At the DFT (r2SCAN) level, cubic Zr₄Rh₄Sb₃As [P-43m] shows a formation energy of -1.13 eV/atom.
At the DFT (PBEsol) level, an orthorhombic BaGa₂Ge₂(0 1 0) slab [Cmcm] (10.7 Å thick film) shows a calculated band gap of 0.00 eV.
At the HISS level, the (100) surface of MgScZr [P4/nmm] (8.0 Å film) shows a calculated band gap of 0.00 eV.
At the rVV10 level, monoclinic TaW₂S₄Se₂ [Cm] shows a calculated band gap of 0.00 eV.
According to DFT (r2SCAN), LaZrSi [P4/nmm] has a lattice constant a of 4.328 Å, a lattice constant c of 8.044 Å, a density of 5.691 g/cm³, a mean distance to the nearest neighbour of 2.971 Å and a shortest distance between two atoms of 2.845 Å.
At the r2SCAN+SOC level, an orthorhombic Mo₃GeSi₅(1 1 0) slab [Imm2] (12.2 Å thick film) shows a surface energy of 2.50 J/m2.
According to DFT (PBEsol), Rh2ZnB [P21/m] has a density of states within about 0.4 eV of the Fermi level of 0.378 states/eV per atom.
Experimentally, Bi2Te3 (R-3m) has a shear modulus of 18 GPa (polycrystal, 300 K, resonant ultrasound) and a Young's modulus of 47 GPa (polycrystal, 300 K, resonant ultrasound). According to GFN1-xTB (tight binding), monoclinic Bi₂Te₃ [Cm] has a shear modulus (Hill average) of 16.03 GPa, a Young's modulus (Hill average) of 44.14 GPa and a Poisson's ratio (Hill average) of 0.377.
According to DFT (PBEsol), a cubic Cs₂BiF₆(1 1 0) slab [Fm-3m] (9.9 Å thick film) has a density of states within about 0.2 eV of the Fermi level of 0.531 states/eV per atom.
At the GAM level, CoPt2 [I4/mmm] shows a net magnetic moment of 0.94 μB/atom.
According to DFT (r2SCAN), a two-dimensional crystal of monoclinic Ti₂Pt₃S₅Se₅ [Cm] (2 layers thick) (remark: doubtful) has an electron affinity of 5.61 eV.
According to hybrid DFT (HSE06), the point defect Hg_Al (next to 8 Al and 4 W) in tetragonal W₂RuAl₅ [P4/mmm] (1 out of 20) has a density of states within about 0.4 eV of the Fermi level of 0.425 states/eV per atom.
According to SOGGA, a trigonal Ga₄NP₂Sb(11-20) slab [P3m1] (3.8 Å thick film) has a calculated band gap of 1.86 eV.
According to DFT (r2SCAN), Co8Ga [I4/mmm] has a density of states within about 0.2 eV of the Fermi level of 0.635 states/eV per atom, a spin polarisation near the Fermi level of -54.92 %, a shear modulus (Hill average) of 88.97 GPa, a Young's modulus (Hill average) of 231.8 GPa, an elastic constant C11 of 357.0 GPa and an elastic constant C12 of 71.99 GPa.
At the r2SCAN+SOC level, tetragonal TaIr₅Al₄ [P4/mmm] shows a density of states within about 0.4 eV of the Fermi level of 0.202 states/eV per atom.
According to DFT (LDA), a neutral Si vacancy (next to 3 Ge and 1 Si) in Si2GeSn [P-3m1] (32-atom cell, from the pure elements) (remark: doubtful: it includes the strain energy of another functional's geometry) has a formation energy of 2.60 eV.
According to CHGNet 0.3.0+D3(BJ) (machine-learned potential), a two-dimensional crystal of monoclinic Hf₄ZrSe₁₀ [C2/m] (2 layers thick) has a cleavage energy of 0.45 J/m2.
At the hybrid DFT (HSE06) level, an orthorhombic MgCd₂Hg₂Te₅(0 1 0) slab [Imm2] (6.9 Å thick film) shows an ionization energy of 5.55 eV.
According to DFT (PBEsol), the (001) surface of Ta4NbC5 [I4/m] (4.4 Å film) (remark: doubtful) has a density of states within about 0.2 eV of the Fermi level of 0.319 states/eV per atom.
According to HSE12s, the (010) surface of CuCdGaS3 [Cm] (5.7 Å film) has an ionization energy of 6.10 eV.
At the r2SCAN+D4 level, a neutral Sb-on-Bi antisite in K2Ca2SbBi [P4mm] (24-atom cell, from the pure elements) shows a formation energy of -0.33 eV.
At the DFT (r2SCAN) level, the point defect Hf_In in delafossite AgInO₂ (1 out of 7) (remark: doubtful) shows a substitution energy of -4.58 eV.
According to SevenNet-l3i5 (machine-learned potential), Sr2Cu7AgAs4 [Cc] (far pair) has an interaction energy of the pair (negative for attraction) of 0.060 eV.
At the SG4 level, a tetragonal MgRu₂Al₃(1 1 0) slab [P4/mmm] (8.7 Å thick film) shows a density of states within about 0.2 eV of the Fermi level of 0.530 states/eV per atom.
At the DFT (r2SCAN) level, CeNiAl4 [Cmcm] shows a formation energy of -0.55 eV/atom.
According to hybrid DFT (HSE06), a rhombohedral YHfP₂(11-20) slab [R-3m] (5.7 Å thick film) has a calculated band gap of 0.00 eV.
According to MACE-MPA-0 (machine-learned potential), orthorhombic Cr₂NiB₂ [Immm] has a shear modulus (Hill average) of 169.2 GPa, a Young's modulus (Hill average) of 421.4 GPa, a Poisson's ratio (Hill average) of 0.245, a longitudinal speed of sound in a polycrystal of 8.453 km/s, a transverse speed of sound in a polycrystal of 4.913 km/s and an elastic Debye temperature of 788.2 K.
According to r2SCAN-L, the neutral point defect Hᵢ in orthorhombic Mg₂Ag₃In [Cmmm] (36-atom supercell) has a density of states within about 0.4 eV of the Fermi level of 0.216 states/eV per atom.
According to MACE-MPA-0 (machine-learned potential), the (11-20) surface of Ru2Ni3Cu2 [R3m] (5.2 Å film) has a surface energy of 2.10 J/m2.
According to v2-sregTM, tetragonal MgZrGa₆ [P4/mmm] has a density of states within about 0.4 eV of the Fermi level of 0.364 states/eV per atom.
At the DFT (PBEsol) level, Nb substituting for Cu in stannite Cu2ZnGeSe4 [I-42m] (1 in 8) shows a substitution energy of 1.30 eV.
At the DFT (PBEsol) level, an orthorhombic Co₃Si(0 1 0) slab [Cmcm] (7.3 Å thick film) shows a surface energy of 2.95 J/m2.